DFT results

## rhombohedral La2Ru2Zn15 (R-3m, no. 166)
r2SCAN results
interband ε2 (3 eV): 12
interband ε2 (5 eV): 9.4

## hexagonal H3NNaO3P (P63, no. 173)
r2SCAN results
mean Bader charge (Na): 0.90 e
mean Bader charge (P): 3.79 e
mean Bader charge (O): -1.57 e
mean Bader charge (N): -1.50 e
mean Bader charge (H): 0.51 e

## monoclinic AuCa2Ga (P21/m, no. 11)
r2SCAN results
nearest neighbours (Au–Ga): 2.63 Å
nearest neighbours (Ca–Ga): 3.13 Å
nearest neighbours (Ca–Au): 3.17 Å

## monoclinic C4H7N3O6 (P21/c, no. 14)
r2SCAN+rVV10 results
mean Bader basin volume (C): 6.5 Å³
mean Bader basin volume (H): 4.8 Å³
mean Bader basin volume (O): 16.0 Å³
mean Bader basin volume (N): 10.0 Å³

## triclinic Cl8CrInSn2 (P-1, no. 2)
r2SCAN+U+rVV10 results
energy of formation: -1.2 eV per atom

## tetragonal CsH5HgRb2 (I4/mcm, no. 140)
HSE06 results
theoretical band gap: 3.8 eV

## Y3Rh7Cu2 (R-3m)
r2SCAN results
energy of formation: -0.6 eV per atom

## tetragonal AgPt2Zn3 (P4/mmm, no. 123)
r2SCAN results
mean Bader basin volume (Pt): 18.4 Å³
mean Bader basin volume (Ag): 17.7 Å³
mean Bader basin volume (Zn): 11.2 Å³

## tetragonal BaNp2O7Rb2 (I4/mmm, no. 139)
r2SCAN+U results
energy above hull: 12 meV/atom
density: 6.84 g/cm³

## orthorhombic Al4HfNi2Sc (Amm2, no. 38)
r2SCAN results
electrons per atom (filled shells, Al 3p): 2.4
band centre from the Fermi level (filled shells, Al 3p): -3.34 eV

## tetragonal Cl10Cs3ORe2 (I4/mmm, no. 139)
r2SCAN+rVV10 results
nearest neighbours (Re–O): 1.84 Å
nearest neighbours (Re–Cl): 2.36 Å
nearest neighbours (Cs–Cl): 3.45 Å

## α-F4Mn
r2SCAN+U results
bulk modulus: 28 GPa

## monoclinic Fe2Ni5Rh4 (C2/m, no. 12)
r2SCAN results
energy of formation: 0.0 eV per atom

## monoclinic Ca3HfN6Zr2 (C2/m, no. 12)
r2SCAN shifted to the HSE06 gap results
theoretical onset above band gap: 0.71 eV
onset of direct absorption at 10 per μm: 2.26 eV
direct absorption at 589 nm: 0.52 per μm
efficiency of an ideal solar cell 0.5 μm thick by direct absorption: 12.4 %

## triclinic C13H13Cl4N2OSb (P-1, no. 2)
r2SCAN+rVV10 results
field gradient Vzz (Sb): -13.4 ×10²¹ V/m²
field gradient's asymmetry (Sb): 0.20
quadrupole coupling size (Sb): 176 MHz
highest NQR line (Sb): 52.3 MHz
field gradient Vzz (O): -17.2 ×10²¹ V/m²
field gradient's asymmetry (O): 0.83

## orthorhombic LaNiY2 (Cmcm, no. 63)
r2SCAN results
states at the Fermi level per eV per atom of its element (La 5d): 0.95
states at the Fermi level per eV per atom of its element (La 4f): 0.099
states at the Fermi level per eV per atom of its element (Y 4d): 0.92
states at the Fermi level per eV per atom of its element (Ni 3d): 0.28

## Y4NBr2Cl3 (C2/m)
r2SCAN results
energy of formation: -2.0 eV per atom

## monoclinic MgN6Y2Zr3 (C2/m, no. 12)
r2SCAN results
reflectance (450 nm): 18 %
reflectance (550 nm): 5 %
reflectance (633 nm): 23 %
reflectance (650 nm): 36 %

## cubic Bi12Rh4Sr (Im-3, no. 204)
r2SCAN+rVV10 results
shear modulus: 36.3 GPa
Young's modulus: 94.8 GPa
Poisson ratio: 0.30
density: 10.8 g/cm³
hydrostatic bulk modulus: 80.8 GPa
universal anisotropy index: 0.58

## monoclinic GdO6Y3 (C2, no. 5)
r2SCAN results
mean electron mass: 0.63 electron masses

## rhombohedral Pd6PtSi (R-3, no. 148)
r2SCAN results
states at the Fermi level per eV per atom of its element (Pd 4d): 0.39
states at the Fermi level per eV per atom of its element (Pt 5d): 1.10
states at the Fermi level per eV per atom of its element (Si 3p): 0.14

## monoclinic B2Ba2ClO6Y (P21/m, no. 11)
r2SCAN results
bulk over shear modulus: 2.35
longitudinal sound speed: 5.16 km/s
transverse sound speed: 2.69 km/s
mean sound speed: 3.01 km/s
Debye temperature: 355 K
minimum lattice thermal conductivity: 0.92 W/(m K)

## monoclinic F2O9Pb2Ti4 (C2/m, no. 12)
HSE06 results
theoretical least direct gap: 4.08 eV
theoretical band gap with spin-orbit coupling: 3.73 eV
theoretical least direct gap with spin-orbit coupling: 4.06 eV
experimental value: band gap = 3.0 eV (powder, UV-visible diffuse reflectance)

## Y3TiBi5 (P63/mcm)
r2SCAN+rVV10 results
states at Fermi level with spin-orbit coupling: 0.36 per eV per atom

## tetragonal CaCoLa2Sr (P4/mmm, no. 123)
r2SCAN results
states at the Fermi level: 0.80 per eV per atom

## tetragonal CuF6NiRh (P42nm, no. 102)
r2SCAN+U results
other spins edge below the valence band top: 0.66 eV
other spins edge above the conduction band bottom: 0.57 eV

## trigonal CrF6KMg (P-31c, no. 163)
r2SCAN+U results
other spins edge below the valence band top: 2.40 eV
other spins edge above the conduction band bottom: 0.86 eV

## tetragonal Ca2Ge4Ir3Mg (P-4m2, no. 115)
r2SCAN results
resistivity times mean free path along worst axis: 34.5 ×10⁻¹⁶ Ω m²

## cubic B6Np (Pm-3m, no. 221)
r2SCAN results
wavelength (dip in reflectance): 410 nm
reflectance (dip in reflectance): 29 %

## hexagonal Ca2PtSi3 (P6/mmm, no. 191)
r2SCAN results
states at the Fermi level: 0.25 per eV per atom

## monoclinic K2PaRbS4 (P2/m, no. 10)
r2SCAN+rVV10 results
energy above hull: 54 meV/atom
cohesive energy: 4.42 eV/atom
density: 3.69 g/cm³
formation energy with spin-orbit coupling: -1.693 eV/atom

## monoclinic BiSe2Ti (P2/c, no. 13)
r2SCAN results
sizes of spin moments (with spin-orbit coupling, Ti): 0.00 μB